Crystal & Symmetry & Case & Functional & Remark & Result & experiment \\
\hline
Hf$_2$CrMn$_3$ & R$\bar{3}$m & under uniaxial strain of +1.5% in the [1$\bar{1}$00] direction & DFT (r2SCAN) & doubtful & lowest ω$_{opt}$(Γ) (< 0 if imaginary) 133.6 cm^-1 & - \\
ordered ZnS$_{0.2}$Se$_{0.8}$ & I4/mmm & - & BEEF-vdW & - & formation energy -0.42 eV atom⁻¹ & - \\
Nb$_3$AlC & Pm$\bar{3}$m & - & LAK & - & formation energy -0.27 eV atom⁻¹ & - \\
Ca$_4$GeSe$_5$ & I4 & - & PET-OMAD-S (machine-learned potential) & without LO-TO splitting & highest optical phonon frequency at Γ 204 cm^-1 & - \\
Cu$_2$TlAlOSe$_3$ & P1 & - & DFT (LDA) & - & calculated band gap 0.00 eV & - \\
KRbAsOF$_5$ & Imm2 & - & MS-PBEl & - & average volume per atom 18.4 Å³/atom & - \\
MgAgInTe$_3$ & Cm & - & hybrid DFT (HSE06) & - & average volume per atom 34.1 Å³/atom & - \\
TiVN$_2$ & C2/m & - & DFT (r2SCAN) & - & cell parameter a 5.110 Å; b 2.952 Å; length of lattice vector c 5.085 Å; mass per unit volume 5.829 g/cc; mean nearest-neighbour distance 2.079 Å; average distance from V to its 6 nearest neighbors 2.077 Å & - \\
C15 NaPt$_2$ & - & - & DFT (r2SCAN) & - & λ$_{ep}$ 0.284; mean free path l$_e$ of conduction electrons at 300 K 13.06 nm & - \\
PdCuS2 & Pmna & - & hybrid DFT (HSE06) & - & DOS near E$_F$ (about ±0.2 eV) 0.241 states/eV per atom & - \\
Cs$_2$RbKI$_4$ & Cmmm & - & hybrid DFT (HSE06) & doubtful & harmonic average of the effective mass of holes over crystal directions 1.204 m_e & - \\
Ba2Lu2O5 & P4/mmm & - & DFT (LDA) & - & calculated band gap 1.95 eV & - \\
MgZn$_2$CdTe$_4$ & Pm & - & hybrid DFT (HSE06) & - & calculated band gap 1.98 eV & - \\
In$_7$Sn$_2$ & P$\bar{3}$1m & +1.6% isotropic strain within the (11$\bar{2}$0) plane & AM05 & - & average volume per atom 26.4 Å³/atom & - \\
Y$_6$Sb$_3$Te$_2$Se & C2/m & - & MACE-MPA-0 (machine-learned potential) & - & formation energy -1.36 eV atom⁻¹ & - \\
Ba8Zn3Cd & C2/m & - & HISS & - & DOS near E$_F$ (about ±0.4 eV) 0.864 states/eV per atom; energy of mixing ΔE$_{mix}$ (reference states: Ba$_2$Zn and Ba$_2$Cd, both in space group I4/mmm) 2.465 meV per atom & - \\
ZnSiN2 & R3m & - & DFT (LDA) & - & effective mass of electrons 0.26 m_e & - \\
ZrPdP & P$\bar{6}$2m & - & DFT-PBEsol & - & B$_0$ 180 GPa & - \\
K$_3$SbTe$_4$ & I$\bar{4}$3m & - & DFT (r2SCAN) & - & average volume per atom 39.3 Å³/atom & - \\
ZrGe & Cmcm & - & r2SCAN+SOC & - & average volume per atom 18.8 Å³/atom & - \\
Y$_4$Zr$_2$C$_5$N & Cm & - & BEEF-vdW & - & DOS near E$_F$ (about ±0.4 eV) 0.541 states/eV per atom; energy of mixing ΔE$_{mix}$ (reference states: Y$_2$ZrN$_3$ and Y$_2$ZrC$_3$, both in space group P$\bar{3}$m1) 2.539 meV per atom & - \\
Zr$_2$Ti$_2$PbGa & I4mm & - & DFT-PBEsol & - & magnetic moment 0.18 μB per atom & - \\
Cu2ZnSnS4 & I-42m & +0.75% uniaxial strain along [100] & N12 & without LO-TO splitting & highest optical phonon frequency at Γ 349 cm^-1 & unstrained Cu2ZnSnS4 (I-4): highest zone-centre phonon 352 cm⁻¹ (single crystal, polarised Raman scattering) \\
ZrHfNi$_2$Ge$_4$ & P4mm & - & MACE-MPA-0 (machine-learned potential) & - & VRH shear modulus G 70.94 GPa; aggregate Young's modulus Y (VRH) 177.9 GPa; elastic tensor component C$_{11}$ 210.7 GPa; elastic tensor component C$_{12}$ 83.92 GPa; elastic tensor component C$_{13}$ 93.37 GPa; elastic tensor component C$_{33}$ 139.4 GPa & - \\
GdSnN & P4/nmm & 2 GPa & WC & - & magnetic moment 2.19 μB per atom & - \\
OsNi5 & Cmmm & - & hybrid DFT (HSE06) & - & VRH shear modulus G 108.7 GPa; aggregate Young's modulus Y (VRH) 283.9 GPa; Hill-averaged Poisson ratio 0.306; polycrystalline P-wave velocity 5.660 km/s; polycrystalline shear wave velocity 2.991 km/s; elastic-constant Debye temperature T$_D$ 447.3 K & - \\
FePt$_2$Pd & P4/mmm & - & r2SCAN+rVV10 & not the ground state & DOS near E$_F$ (about ±0.2 eV) 0.668 states/eV per atom; mean Fermi speed 5.588 10⁵ m/s; spin polarization near E$_F$ -32.24 %; maximum local spin moment 3.352 Bohr magnetons & - \\
orthorhombic BeSiN2 & Pna21 & at 5 GPa & DFT (r2SCAN) & - & lowest ω$_{opt}$(Γ) (< 0 if imaginary) 304.2 cm^-1; ⟨ε$_∞$⟩ 4.258; mean long-wavelength refractive index 2.063 & - \\
LiGaGeSeS$_3$ & P1 & - & DFT-PBEsol & - & B$_0$ 30 GPa & - \\
V$_2$B$_3$ & Cmcm & under uniaxial strain of +1% in the [100] direction & DFT-PBEsol & - & calculated band gap 0.00 eV & - \\
HfRu$_2$B$_2$ & I4/mmm & - & DFT (r2SCAN) & - & DOS near E$_F$ (about ±0.2 eV) 0.573 states/eV per atom & - \\
CuHg2AlSe2S2 & Fmm2 & - & DFT (r2SCAN) & - & harmonic average of the effective mass of holes over crystal directions 0.209 m_e; highest Γ-point phonon frequency of the simulation cell 396.8 cm^-1; energy of mixing ΔE$_{mix}$ (reference states: CuHg$_2$AlS$_4$ and CuHg$_2$AlSe$_4$, both in space group I$\bar{4}$2m) 6.705 meV per atom & - \\